compound; symmetry; system; theory; result; measured
(111) orthorhombic Sr2PbO4 surface; Pbam; -; r2SCAN; valence band maximum below the vacuum level 4.63 eV; -
cubic Mg4Ir7Ge6; Im-3m; -; r2SCAN; "density 11.77 g/cm³; atomization energy per atom 5.18 eV atom⁻¹; D(E_F) 0.405 per eV per atom"; -
triclinic Y2SiO4(CO3); P-1; -; r2SCAN+U ΔSCF, scaled to measurement; estimated energy of the first Ce³⁺ 4f–5d absorption band 3.61 eV; -
Mo; Im-3m; -; r2SCAN; volume per atom 15.6 Å3/atom; volume = 15.57 Å³/atom (diffraction)
orthorhombic HfZr3N2; Amm2; slab: large; RPBE; ΔE_H (RPBE) -1.17 eV; -
(0001) CrSi2-type NbGe2 surface; -; -; r2SCAN; electron work function 4.30 eV; -
rhombohedral Ti6Co7; R-3m; -; r2SCAN; volume per atom 13.1 Å3/atom; -
orthorhombic Ti8Sn; Cmcm; -; r2SCAN+rVV10; magnetic moment per atom 0.00 μB per atom; -
rhombohedral Ta2Al4C5; R-3m; S_i defect; r2SCAN; "E_bind (single S interstitial) -4.69 eV; partial atomic volume of a single added S atom 19.4 Å³; difference in total cell magnetic moment (with minus without one interstitial S atom) 0.00 Bohr magnetons"; -
orthorhombic MgZn2Se2S; Cmc2_1; -; HSE06; calculated band gap 3.18 eV; -
tetragonal MgZnS2; P-4m2; -; QSGW with the vertex; "vertex-corrected QSGW band gap 4.64 eV; vertex-corrected QSGW direct band gap 4.64 eV"; -
trigonal Tl2WO4; P-3m1; -; HSE06; volume per atom 21.2 Å3/atom; -
BeAl2SiN4; Pc; -; HSE06+D3; calculated band gap 6.42 eV; -
tetragonal Ta4W; I4/m; -; PBEsol; ΔH_f -0.05 eV atom⁻¹; -
Ca2ZrO4; Pbam; -; HSE06; calculated band gap 5.47 eV; -
2H-WTe2; -; -; HSE06; calculated E_g^dir 1.35 eV; -
cubic Ga3AlP4; P-43m; -; HSE06; calculated E_g^dir 2.30 eV; -
calcite-type InBO3; -; temperature: 300; HSE06; "lattice contribution to the thermal conductivity at room temperature, maximum over all directions (Boltzmann transport, HSE06) 16.06 W/(m K); isotopically pure mean κ_L at room temperature (HSE06, BTE) 16.16 W/(m K); four-phonon scattering fraction for heat-carrying phonons at room temperature (BTE, HSE06) 4.7 %; mean free path above which phonons carry half of the heat at room temperature (Boltzmann transport, HSE06) 51.4 nm; 300 K lattice thermal conductivity (LTC) along a from the Peierls–Boltzmann equation using HSE06 15.95 W/(m K); b-axis lattice thermal conductivity at room temperature (HSE06, phonon BTE) 15.95 W/(m K)"; -
cubic Na3Os4O12; Im-3; -; r2SCAN+rVV10; calculated band gap 0.00 eV; -
(100) orthorhombic Sr8Pd23TaO32 surface; Imm2; -; r2SCAN; electron work function 3.45 eV; -
NaPH2; C2/c; -; r2SCAN+rVV10; magnetic moment per atom 0.00 μB per atom; -
ZrTaN; P4/nmm; (110) surface; r2SCAN+rVV10; electron work function 3.91 eV; -
orthorhombic Sc6ZnTe2; Pnma; -; r2SCAN+rVV10; compression modulus 72 GPa; -
cubic Tl3TaSe4; I-43m; -; r2SCAN; high-frequency dielectric constant ε_∞ (r2SCAN) 6.90; -